| Compound | Symmetry | System | Functional | Remark | Result |
|---|---|---|---|---|---|
| Cu1 Ge2 Li1 Mg2 | P-4m2 | - | r²SCAN | - | formation energy from the elements -0.23 eV per atom |
| Si2 Sm4 Tl3 | Cmmm | - | the Hubbard-I limit (on PBEsol, with multiplets scaled to measurement) | - | Hubbard-I f-ion valence 3; VB → f electron transfer energy in the Hubbard-I limit 0.9 eV |
| In1 Li3 Si2 Zn1 | R3m | - | HSE | - | calculated lowest direct bandgap 0.96 eV |
| Mn2 Po1 Te1 | P-6m2 | - | r2SCAN+rVV10 | - | formation energy from the elements -0.41 eV per atom |
| F2 Hg3 S2 | I213 | - | GGA-PBE | - | total magnetic moment per atom 0.00 μB/atom |
| Cr1 O6 V3 | R3 | - | r2SCAN+U | - | largest site-resolved magnetic moment 2.42 Bohr magnetons; saturation magnetization 0.00 T; energy by which FM order is favored over the best competing order -16 meV per magnetic atom |
| Ta2Ir | P63/mmc | - | r²SCAN | - | total magnetic moment per atom 0.00 μB/atom |
| AgCuB2S4 | I-4 | - | r²SCAN | - | volume per atom 15.1 A^3/atom |
| C15b Laves phase CaMgNi4 | - | - | GGA-PBE | - | formation energy from the elements -0.20 eV per atom |
| Au1 Ca1 P1 | P63/mmc | - | GGA-PBEsol | - | ω_ln 12.9 meV; electron–phonon coupling constant times mean square phonon energy 54 meV² |
| Sb1 Sc2 | P4/nmm | - | r²SCAN | the magnetic order is undecided | total magnetic moment per atom 0.14 μB/atom |
| Fe1 O6 Ru1 Sr2 | P21/c | - | r2SCAN+U | - | total magnetic moment per atom 0.00 μB/atom |
| Eu1 Mg2 Pd1 | Cmcm | - | r²SCAN | - | volume per atom 23.7 A^3/atom |
| HfTi3B4C2 | P63/mmc | no spin | r²SCAN | - | mass density 6.70 g/cc; E_coh per atom 7.07 eV per atom; DOS at E_F 0.157 per eV per atom |
| BaFe2Si2O8 | P-3 | - | GGA-PBEsol | - | largest site-resolved magnetic moment 3.48 Bohr magnetons; saturation magnetization 0.00 T; energy by which FM order is favored over the best competing order -25 meV per magnetic atom |
| I4 K1 Li3 | Pmn21 | - | r²SCAN | - | volume per atom 38.4 A^3/atom |